Within r2SCAN+D3(BJ), In2Bi2Se5 in P-3m1 (remark: without LO-TO splitting) is found to have a highest phonon wavenumber at q = 0 (without LO–TO splitting) of 173 cm⁻¹. NaLiH6PtO6 in P3 was studied in optB86b-vdW (remark: doubtful), where its hole conductivity effective mass (directional harmonic mean) equals 3.041 m0. Within PET-MAD-S 1.6 (machine-learned potential), ordered Ga0.4Sc0.6N in C2/m is found to have a minimum optical phonon frequency ω_min at the Γ point (imaginary modes negative) of 59.28 cm⁻¹. Within HSE06, PbSi3CGe3 in Pmm2 is found to have a mean atomic volume of 20 Å^3/atom. Within r2SCAN+D3(BJ), BiSb3STe5 in Pm is found to have a shortest center-to-vertex distance in the Bi coordination polyhedron of 2.945 Å and a longest Bi–X distance (X = first-shell neighbor) of 3.140 Å. Within PBEsol, ferroelectric LiTaO3 in R3c is found to have a mean atomic volume of 11 Å^3/atom. In the lab, it shows a volume of 10.57 Å³/atom (293 K, diffraction). ZrNbSi in Ima2 (keeping the ZrWSi lattice) was studied in PBEsol, where its intrinsic resistivity at 300 K equals 25 micro-ohm cm. Within HSE06, SrPdF6 in Fm-3m (+1% equibiaxial strain in (001)) is found to have a calculated direct band gap of 4.500 eV, an E_strain of 0.602 meV/atom and an average of the two in-plane principal stresses (tension taken as positive) of 1.258 GPa. InAl2P2As in P3m1 was studied in TASK, where its calculated E_gap equals 1.7 eV. rock-salt MgSe in Fm-3m ((001)-plane biaxial strain: -3%, cell clamped out of plane) was studied in GLLB-SC, where its calculated E_gap equals 3.8 eV. In experiments on unstrained MgSe (zinc blende, F-43m), the band gap is 4.05 eV (300 K). Within PBEsol, PdNiIn in P4/nmm is found to have an E_form of -0.2 eV per atom. BN in F-43m (+0.8% biaxial strain in the (110) plane) was studied in r²SCAN, where its calculated direct band gap equals 9.286 eV. Experiment gives BN (hexagonal (layered), P63/mmc) a smallest direct gap of 6.42 eV (film, 300 K, photocurrent excitation spectroscopy).